Sr6Cu3N5 (P42mc): calculated and measured properties

Volume: calculated: r²SCAN 19.49 Å³/atom; r²SCANh 19.45 Å³/atom | lab: 19.63 Å³/atom (diffraction)